Simulation summary

| compound | space group | theory | result | experimental value |
|---|---|---|---|---|
| B1 Co16 P8 Si7 | P1, No. 1 | r2SCAN | shear modulus of elasticity 138 GPa; modulus of elasticity in tension 340 GPa | - |
| N3 Pb2 Zr4 | P-3m1, No. 164 | r2SCAN | Wulff-averaged surface energy 0.23 J m⁻²; percentage of total facet area from the dominant form in the equilibrium morphology 87 %; flatness of the Wulff construction 12.91; elongation of the crystal's equilibrium form 1; equilibrium morphology sphericity 0.38 | - |
| Co1 Ni1 Te4 | P2/m, No. 10 | r2SCAN | density 7.60 g cm⁻³; cohesive energy (E_coh) 3.26 eV atom⁻¹; density of states at the Fermi level 0.23 per eV per atom | - |
| VSbO5 | P2/c | r2SCAN+rVV10 | energy relative to the most stable decomposition products 19 meV atom⁻¹ | - |
| Ba2HfTiO6 | Fm-3m | r2SCAN | enthalpy of formation -3.54 eV atom⁻¹ | - |
| InVO4 | Cmcm | HSE06 | volume per atom 13.6 A^3/atom | volume 13.53 Å³/atom (diffraction) |
| Cl1 Mo1 Se1 | F-43m, No. 216 | r2SCAN+rVV10, harmonic | r2SCAN frequency of the lowest optical mode at Γ (negative values denote imaginary frequencies) 79 cm⁻¹; ω_max(Γ) (r2SCAN, no LO-TO splitting) 359 cm⁻¹; DFT (r2SCAN) frequency of the lowest-lying period-doubling lattice mode (imaginary taken as negative) 59 cm⁻¹; softest unstable phonon frequency calculated with the r2SCAN functional (negative, or 0 if there is none) 0 cm⁻¹; r²SCAN maximum phonon frequency ω_max 365 cm⁻¹; r2SCAN phonon frequency averaged over all modes 209 cm⁻¹ | - |
| F2 N8 Y5 Zr4(0001) | R-3m, No. 166 | r2SCAN+rVV10 | vacuum work function 3.04 eV | - |
| Ba1 Bi2 O6 | P6_3/mcm, No. 193 | HSE06 | calculated smallest direct gap 3.15 eV; calculated fundamental gap including spin–orbit effects 2.86 eV; density 6.94 g cm⁻³; energy relative to the most stable decomposition products -11 meV atom⁻¹ | Ba1 Bi2 O6 (P-31m): band gap 2.6 eV (powder, 295 K, diffuse reflectance); Ba1 Bi2 O6 (P-31m): optical gap 1.93 eV (diffuse reflectance) |
| Sm2Pt2O7 pyrochlore | - | r2SCAN | density 9.65 g cm⁻³; energy relative to the most stable decomposition products -100 meV atom⁻¹ | - |
| In2 Ir1 Li1(331) | Fm-3m, No. 225 | r2SCAN+rVV10 | vacuum work function 3.85 eV | - |
| K10H(CH3)(CN2)4 | P-1 | r2SCAN+rVV10 | volume per atom 16.9 A^3/atom | - |